First-principles data

r2SCAN+U run on NiHfO3 [R-3] finished: volume = 11.3 Å³ per atom
r2SCAN meta-GGA run on SnZnF6 [No. 148] finished: volume = 13.3 Å³ per atom; vs observed: volume = 13.55 Å³/atom (diffraction)
r2SCAN meta-GGA run on TiZrSe2 [No. 11] finished: volume = 19.2 Å³ per atom
r2SCAN+rVV10 run on CrI2 [No. 12] finished: volume = 32.5 Å³ per atom; vs observed: CrI2 (Cmc21): volume = 33.43 Å³/atom (diffraction)
r2SCAN meta-GGA run on CuLi2As [No. 194] finished: volume = 14.8 Å³ per atom
r2SCAN meta-GGA run on Bi5Ba3O12 [No. 1] finished: volume = 16.9 Å³ per atom
r2SCAN meta-GGA run on ZrSBr [Pmmn] finished: volume = 25.6 Å³ per atom
r2SCAN+rVV10 run on In2PtCl6 [No. 225] finished: volume = 25.2 Å³ per atom
HSE06 hybrid DFT run on Hf2BiNaO6 [No. 44] finished: volume = 13.2 Å³ per atom
r2SCAN+U run on Ti4La2O11 [No. 12] finished: volume = 12.4 Å³ per atom
r2SCAN+rVV10 run on Zn2AgTlTe4 [No. 121] finished: volume = 31.2 Å³ per atom
r2SCAN meta-GGA run on ReAuO4 [No. 88] finished: volume = 14.1 Å³ per atom
r2SCAN meta-GGA run on LuPdSn [F-43m] finished: volume = 23.1 Å³ per atom
r2SCAN+U run on MnK2F5 [No. 12] finished: volume = 17.5 Å³ per atom
HSE06+D3 run on β-HgCu2I4 [No. 121] finished: volume = 31.0 Å³ per atom; vs observed: volume = 32.45 Å³/atom (diffraction)
r2SCAN meta-GGA run on SnGd6Sb [No. 225] finished: volume = 29.1 Å³ per atom